We ran SevenNet-l3i5 (machine-learned potential) on Co4Ni3Ir (No. 10) and found that its volume is 11.3 Å³ per atom.
When HfTa2SiC4 (P3m1) is calculated with r²SCAN-L, the volume is 13.7 Å³ per atom.
We ran PET-OMat-S (machine-learned potential) on Co2Pt2Ni3 (C2/m) and found that its volume is 12.3 Å³ per atom.
When ZrNb3C2P2 (No. 156) is calculated with PBEsol, the volume is 13.8 Å³ per atom.
When Ag2MnSiS4 (I-42m) (spins parallel) is calculated with PBEsol, the volume is 20.5 Å³ per atom.
We ran r2SCAN on CaSiS3 (No. 221) and found that its volume is 19.4 Å³ per atom.
When B2Al5As4Bi3 (No. 160) (at 2 GPa) is calculated with SCAN+rVV10, the volume is 22.8 Å³ per atom.
We ran PET-OMat-S (machine-learned potential) on Ti2PdNiSi4 (Pm) (-3.6% uniaxial strain along [010]) and found that its volume is 14.0 Å³ per atom.
We ran PET-OMAD-S (machine-learned potential) on B1 ScN (-0.75% biaxial strain in the (110) plane) and found that its volume is 11.0 Å³ per atom. Experimentally, unstrained ScN (Fm-3m) has a volume of 10.94 Å³/atom (diffraction).
When ReFe2Al (No. 216) is calculated with SCAN (remark: doubtful), the volume is 12.5 Å³ per atom.
When FeNbF6 (No. 225) (no spin) is calculated with LDA, the volume is 14.5 Å³ per atom. Measurements on FeNbF6 (R-3) find a volume of 14.85 Å³/atom (diffraction).
We ran optPBE-vdW on BaRhTeO6 (No. 149) and found that its volume is 15.7 Å³ per atom.
When In4NAs3 (No. 25) is calculated with r2SCAN, the volume is 24.7 Å³ per atom.
We ran r2SCAN on MoN (No. 194) and found that its volume is 10.0 Å³ per atom. When MoN (P63mc) is measured, the volume is 10.01 Å³/atom (diffraction).
When Zr4AuCu (No. 97) is calculated with r2SCAN, the volume is 20.2 Å³ per atom.
When L12 VRh3 (+1.6% biaxial strain in the (111) plane) is calculated with CHGNet 0.3.0 (machine-learned potential), the volume is 14.1 Å³ per atom. Experimentally, unstrained VRh3 (Pm-3m) has a volume of 13.66 Å³/atom (diffraction).